First-principles data

Calculations on PdCoSi2 [P21, no. 4] (+1% biaxial strain parallel to (001)) with DFT-PBE yield an electronic density of states near the Fermi level (within about 0.2 eV) of 0.443 states/eV per atom, an elastic strain energy of 1.450 meV per atom and an average in-plane normal stress (+ tensile, − compressive) of 1.858 GPa.

Calculations on a sheet of WMoSe4 (-0.5% biaxial strain in its plane) with PBE+SOC yield a hole effective mass mh* harmonically averaged over directions of 0.489 mₑ.

Calculations on a sheet of SnGeO2 with HSE06@PBE yield a computed band gap of 2.56 eV.

With r2SCAN+D4, we obtain for face-centered cubic aluminium (at a pressure of 6 GPa) a computed band gap of 0.00 eV. Experiment gives Al (Fm-3m) at ambient pressure a band gap of 0 eV (a metal, no gap).

Calculations on Sn2SeTe [Amm2, no. 38] (+3% biaxial strain parallel to (001)) with PBE+rVV10L yield a volume per atom of 30.8 A^3/atom.

Calculations on SnTiCa2O6 [P4/mmm, no. 123] with DFT-PBEsol yield a volume per atom of 12.2 A^3/atom.

With DFT-r2SCAN, we obtain for carborundum [F-43m, no. 216] (same cell size and shape as GeC) a compression modulus of 121 GPa. Experiment gives unstrained SiC (zinc blende (3C, beta), F-43m) a bulk modulus of 225 GPa (quoted earlier experiment).

Calculations on fergusonite lutetium orthotantalate [C2/c, no. 15] with PET-OMat-S (machine-learned potential) yield a lowest zone-center optical phonon frequency (negative if imaginary) of 99.65 cm⁻¹.